DFT results

We ran DFT (PBEsol) on Mo1 N2 Zr1 (P-6m2) (+1% biaxial strain in the (0001) plane) and found that its density of states within about 0.2 eV of the Fermi level is 0.570 states/eV per atom, its mean Fermi velocity is 2.808 10⁵ m/s, its energy relative to the unstrained cell is 3.094 meV/atom and its mean in-plane stress, positive in tension is 4.324 GPa. We ran PW91 on Al5 As6 In1 (Cm) (remark: doubtful: it includes the strain energy of another functional's geometry) and found that its energy of formation is -0.47 eV per atom. When ordered AlP0.75As0.25 (Amm2) is calculated with PBE+D3(BJ), the lowest optical phonon at the zone centre (negative if imaginary) is 84.39 cm⁻¹. When PdNi3Ag2Sn2 (Pm) (+1.5% biaxial strain in the (010) plane, other dimensions held) is calculated with revPBE, the density of states within about 0.2 eV of the Fermi level is 0.648 states/eV per atom, the energy relative to the unstrained cell is 5.236 meV/atom and the mean in-plane stress, positive in tension is 3.207 GPa. We ran PET-OMat-S (machine-learned potential) on MnCoPtNi5 (Pmmm) and found that its shear modulus (Hill average) is 84.22 GPa and its Young's modulus (Hill average) is 218.6 GPa. When MgZnO2 (P-6m2) (-1% biaxial strain in the (10-10) plane) is calculated with DFT (PBEsol), the lowest optical phonon at the zone centre (negative if imaginary) is 197.2 cm⁻¹, the mean electronic relative permittivity is 3.900 and the long-wavelength refractive index (mean over directions) is 1.975. We ran MACE-MPA-0 (machine-learned potential) on Al2 Cu1 Ni1 (P4/mmm) (+2% biaxial strain in the (001) plane) and found that its lowest optical phonon at the zone centre (negative if imaginary) is 133.0 cm⁻¹. When niobium(III) nitride (I41md) is calculated with DFT (PBEsol), the bulk modulus is 339 GPa. As measured, NbN (hexagonal epsilon, P63/mmc) has a bulk modulus of 373 GPa (ceramic, 300 K, ultrasonic measurements).